Calculated properties

TiZrS4 (space group P3m1), -1.5% uniaxial strain along [11-20]
functional: DFT-HSE06
theoretical VBM–CBM gap: 0.97 eV

ScAlN2 (space group P3m1)
functional: DFT-HSE06
theoretical VBM–CBM gap: 4.38 eV

orthorhombic AlB3N4 (space group Imm2)
functional: HSE06@PBE
theoretical VBM–CBM gap: 4.56 eV

trigonal SnMo2ReS8 (space group P3m1)
functional: rev-vdW-DF2
theoretical VBM–CBM gap: 0.00 eV

cubic BaPbTi2O6 (space group Fm-3m)
functional: B3LYP
theoretical VBM–CBM gap: 3.42 eV

monoclinic ordered Sc0.25Al0.25In0.5N (space group P2/m)
functional: DFT-HSE06
theoretical VBM–CBM gap: 1.86 eV

AlGaO3 (space group R32)
functional: GW (G₀W₀@PBE)
theoretical VBM–CBM gap: 5.90 eV
experimental value: AlGaO3 (alloy, R-3c): band gap 6.45 eV (film, XPS energy-loss onset)

tetragonal BaZrO2Se (space group P4/mmm), pressure: 5 GPa
functional: WC
theoretical VBM–CBM gap: 1.52 eV

AlGaS3 (space group R3c)
functional: HSE06@PBE
theoretical VBM–CBM gap: 2.26 eV

In2GaAlS6 (space group P-6m2)
functional: PBE0@PBE
theoretical VBM–CBM gap: 2.00 eV

tetragonal SnP (space group I4mm), -3% (001) biaxial strain
functional: WC
theoretical VBM–CBM gap: 0.00 eV

cubic RuPb2TaO6 (space group Fm-3m), -1% (111) biaxial strain
functional: DFT-PBE
theoretical VBM–CBM gap: 0.00 eV

trigonal ordered CuIn0.5Ga0.5O2 (space group P-3m1), pressure: 3 GPa
functional: DFT-PBEsol
theoretical VBM–CBM gap: 0.53 eV

Hf2VPtSi4 (space group Pm), +1% uniaxial strain along [100]
functional: DFT-r2SCAN
theoretical VBM–CBM gap: 0.00 eV

rhombohedral ordered Ga0.5Al0.125In0.375As (space group R3m)
functional: DFT-HSE06
theoretical VBM–CBM gap: 1.01 eV

monoclinic HfSnGe4Si2O16 (space group C2/m), +3% shear, axes [001] and [010]
functional: HSE06@PBE
theoretical VBM–CBM gap: 4.02 eV

trigonal ordered ScTa0.5Nb0.5N2 (space group P3m1), pressure: 10 GPa
functional: DFT (LDA)
theoretical VBM–CBM gap: 0.00 eV

spinel V3O4, +1.2% (001) biaxial strain
functional: DFT-PBEsol
theoretical VBM–CBM gap: 0.00 eV

hexagonal Zr4AlN3 (space group P63/mmc), pressure: 7.5 GPa
functional: DFT-PBEsol
theoretical VBM–CBM gap: 0.00 eV

ScAlO3 (space group Imma)
functional: AM05
theoretical VBM–CBM gap: 3.47 eV

Ba2SnTiO6 (space group Fm-3m)
functional: DFT-PBE
theoretical VBM–CBM gap: 2.67 eV

trigonal BaSr2Zr3O9 (space group P-3m1), in the BaSr2Ti3O9 lattice
functional: DFT-HSE06
theoretical VBM–CBM gap: 5.12 eV

PbO, ultrathin sheet, in the SnO lattice
functional: DFT-HSE06
theoretical VBM–CBM gap: 4.10 eV

trigonal ZrCrN2 (space group P-3m1)
functional: MS2
remark: not the ground state
theoretical VBM–CBM gap: 0.00 eV